Computed values

Within PBE0, α-Li3BO3 is found to have a V/N of 8.6 Å3/atom. When it is measured, the volume is 8.74 Å³/atom (diffraction).